Calculated properties

B1 C1 Fe1 (P6_3mc, hexagonal) by PET-OMat-S (machine-learned potential) → volume 7.8 Å³/atom
pyrite-type NiAs2 by LDA (VWN) (remark: doubtful: it includes the strain energy of another functional's geometry) → energy relative to the C2/c structure -140.2 meV/atom
Cr1 Mo2 N6 Ti3 (P-6, hexagonal) by MACE-MPA-0 (machine-learned potential) → formation energy -0.79 eV/atom
Mg1 O2 Zn1 (P3m1, trigonal), +2% (11-20) biaxial strain by PBEsol (remark: without LO-TO splitting) → highest zone-center phonon frequency 523 cm-1
S2 Sc1 Tl1 (P6_3/mmc, hexagonal) by LDA (remark: doubtful) → mean electron effective mass 0.84 m_e
wolframite-type FeWO4, -1.6% [001] uniaxial strain by PBE → computed band gap 0.00 eV
Cu1 Ga1 Li6 (P-6m2, hexagonal) by r2SCAN → density of states within about 0.2 eV of the Fermi level 0.351 states/eV per atom
3R-MoS2 (R3m), -1% biaxial strain in the (0001) plane by PBE+D3(BJ) → volume 16.9 Å³/atom; vs experiment: unstrained MoS2 (R3m): volume 17.68 Å³/atom (diffraction)
Cd1 O6 Zn5 (P3m1, trigonal) by PBE (remark: doubtful: the gap is so narrow that the bands may be inverted) → mean electron effective mass 0.08 m_e
Fe1 La1 Si1 (P4/nmm, tetragonal) by PBEsol → density of states within about 0.2 eV of the Fermi level 0.889 states/eV per atom
Cr3 N4 Nb1 (P4/mmm, tetragonal) by r²SCAN+rVV10 → net magnetic moment 1.02 μB/atom
Al1 N3 Sc1 Y1 (C2/c, monoclinic) by PW91 (remark: doubtful: it includes the strain energy of another functional's geometry) → energy relative to the Imm2 order 6.177 meV/atom
Fe1 Pt1 Sr1 (Imma, orthorhombic), +2.4% [100] uniaxial strain by PBEsol → net magnetic moment 0.88 μB/atom
TaNbP2 (Pmm2), +5.4% shear strain between [001] and [010] by LDA (remark: doubtful) → mean Fermi velocity 3.149 10⁵ m/s
Co3 Fe2 Ni3 (P4mm, tetragonal) by PET-OMat-S (machine-learned potential) → volume 11.0 Å³/atom
Fe4 Nb1 Sc1 (P-6m2, hexagonal) by PBE → density of states within about 0.4 eV of the Fermi level 1.027 states/eV per atom, spin polarisation near the Fermi level -3.64 %, largest spin moment on one atom 1.781 μB